- Co2Ni2GeSi3 (space group Pm): MACE-MPA-0 (machine-learned potential) shear modulus (Hill average) 80.84 GPa, Young's modulus (Hill average) 210.0 GPa, Poisson's ratio (Hill average) 0.299, longitudinal speed of sound in a polycrystal 6.511 km/s, transverse speed of sound in a polycrystal 3.487 km/s, elastic Debye temperature 503.1 K
- NbN (space group Fm-3m): GGA-PBE volume 10.9 Å³ per atom [measured: volume = 10.52 Å³/atom (diffraction)]
- NiV2 (space group Fm-3m): GGA-PBE volume 14.5 Å³ per atom
- tetragonal strontium titanate (space group I4/mcm), (001) biaxial strain, ε = -3%: GGA-PBE (remark: doubtful) hole mass (harmonic mean over directions) 3.883 m_e
- TaTi2PdSi4 (space group Pmmm), at 20 GPa: LDA density of states within about 0.2 eV of the Fermi level 0.600 states/eV per atom
- GeSiCSn (space group P3m1): WC density of states within about 0.2 eV of the Fermi level 0.178 states/eV per atom
- Ga4Al2P3As3 (space group Cm), uniaxial [010] strain of +1%: GGA-PBE longest distance from Ga to its first shell of neighbours 2.491 Å, mean transverse strain -0.219 %
- MnCoNiF6 (space group P42nm): PBE+U largest spin moment on one atom 4.670 μB